Computed values

Cu<sub>2</sub>Rb<sub>2</sub>S<sub>4</sub>Ti (No. 132) by MS2 -> computed band gap 1.76 eV [experimental value: band gap 2.19 eV (optical absorption)]
columbite-type Nb<sub>2</sub>NiO<sub>6</sub> by revTPSS -> computed band gap 1.72 eV [experimental value: band gap 2.2 eV (columbite-type orthorhombic)]